ordered Ga$_{0.5}$Al$_{0.5}$N (R-3m, #166), under 3 GPa by LDA => volume 8.6 Å³ per atom
ordered Hf$_{0.5}$Zr$_{0.5}$S$_{2}$ (P-3m1, #164), -3% strain applied along the [1-100] axis by MACE-MPA-0+D3(BJ) (machine-learned potential) => volume 21.5 Å³ per atom
Bi$_{2}$Sb$_{4}$SeTe$_{8}$ (Cm, #8), under biaxial strain of +3% in the (100) plane by SevenNet-l3i5+D3(BJ) (machine-learned potential) => volume 32.3 Å³ per atom
pyrite-type HAlO$_{2}$, +0.8% strain applied along the [001] axis by PBEsol => volume 6.8 Å³ per atom; vs measured: unstrained HAlO2 (Pnma): volume = 7.38 Å³/atom (diffraction)
Ba2BiSbO6 (Fm-3m), +2% uniaxial strain along [111] by PBE => volume 16.4 Å³ per atom; vs measured: unstrained Ba2BiSbO6 (Fm-3m): volume = 15.79 Å³/atom (diffraction)
K$_{2}$TaPO$_{6}$ (Fm-3m, #225) by PBEsol => volume 10.5 Å³ per atom
Co2FeAl (Fm-3m) by PBEsol => volume 11.2 Å³ per atom
MgZn$_{6}$O$_{7}$ (Imm2, #44) by rigid-ion Morse (force field) => volume 11.7 Å³ per atom
NiAl$_{7}$ (I4/mmm, #139), under biaxial strain of +3.6% in the (001) plane by LDA => volume 15.3 Å³ per atom
Pb$_{4}$SnS$_{3}$Te$_{2}$ (I4mm, #107) by PET-MAD-S 1.6 (machine-learned potential) => volume 30.0 Å³ per atom
cubic sodium antimonide by PBEsol => volume 25.9 Å³ per atom; vs measured: Na3Sb (P63/mmc): volume = 29.48 Å³/atom (diffraction)
Cu$_{4}$NH (P-43m, #215), under biaxial strain of +2.4% in the (001) plane by PBEsol => volume 10.7 Å³ per atom
Mg$_{5}$Zn$_{2}$O$_{7}$ (R-3m, #166) by PBEsol => volume 9.5 Å³ per atom
TiPtSi (Pnma), -1% biaxial strain in the (010) plane by PET-MAD-S 1.6 (machine-learned potential) => volume 14.6 Å³ per atom
PbFCl (P6$_{3}$/mmc, #194), +0.5% strain applied along the [0001] axis by SCAN => volume 20.6 Å³ per atom; vs measured: unstrained PbFCl (P4/nmm): volume = 20.40 Å³/atom (diffraction)
half-Heusler TaFeSb by LDA => volume 16.7 Å³ per atom
VSiC$_{2}$ (P3m1, #156) by PBE => volume 11.0 Å³ per atom
HfNb$_{2}$N$_{3}$ (Immm, #71) by PBE => volume 11.2 Å³ per atom
Gd$_{2}$La$_{5}$Pt$_{16}$ (I-42m, #121) by PBE+U => volume 20.7 Å³ per atom
Ga$_{3}$N$_{2}$As (P3m1, #156) by r2SCAN => volume 14.8 Å³ per atom
Ti$_{5}$Nb$_{2}$C$_{3}$N$_{4}$ (R3m, #160) by PBE => volume 10.2 Å³ per atom
PdIr$_{3}$GeSi (Pmma, #51) by PBE => volume 14.6 Å³ per atom
ordered Na$_{0.25}$Rb$_{0.75}$H (C2, #5) by PET-MAD-S 1.6 (machine-learned potential) => volume 23.3 Å³ per atom
SiGe (P63/mmc) by PBE => volume 18.3 Å³ per atom